crystal & space group & case & method & calculated bandgap [eV] & experiment \\
\hline
Zr3N2O3 & Cmc21 & (001) biaxial strain, ε∥ = -2.25%, ε⊥ = 0 & PBE & 2.85 & - \\
GaN & P63/mmc & at 1.5 GPa & HSE06 & 2.54 & GaN (P63mc) at ambient pressure: band gap 3.39 eV (300 K) \\
Ga3PAs2 & Imm2 & - & PBE0@PBE & 1.97 & - \\
PdSe2 & Pa-3 & started as pyrite & rVV10 & 0.00 & PdSe2 (Pbca): band gap 0.4 eV (powder, resistivity) \\
CuAu-I GaAlAs2 & - & +3% uniaxial deformation along [100], cell otherwise fixed & HSE06@PBE & 1.51 & - \\
CsRbTiCl6 & F-43m & - & r2SCAN & 2.52 & - \\
AlNbO4 & P21/c & at 9 GPa & HSE06@PBE & 3.57 & - \\
RuNiAl2 & P4/mmm & (001) biaxial strain, ε∥ = +3%, ε⊥ = 0 & PBE & 0.00 & - \\
HfS2 & - & sheet & HSEsol & 2.04 & - \\
In2B3N5 & Fmm2 & at 0.5 GPa & PBE & 1.88 & - \\
MgGeN2 & R3m & biaxially strained by -1% in the (0001) plane & GW (G0W0@PBE) & 1.23 & MgGeN2 (Pna21): band gap 4.28 eV (film, optical transmittance) \\
FeCoPt & Imm2 & - & RPBE & 0.00 & - \\
hexagonal Gd2O3 & P-3m1 & -4.5% uniaxial strain along [1-100], other dimensions held & optB86b-vdW+U & 3.98 & unstrained Gd2O3 (bixbyite, Ia-3): band gap 5.3 eV \\
rock-salt CdS & Fm-3m & at 3 GPa & PBE0 & 1.73 & CdS (phase not stated) at ambient pressure: band gap 2.42 eV (direct, bulk) \\
CdZnS2 & Ima2 & -1.5% biaxial strain in the (100) plane & HSE06@PBE & 2.41 & - \\
CaCdZn2O4 & Amm2 & +3% biaxial strain in the (010) plane & HSE06 & 2.19 & - \\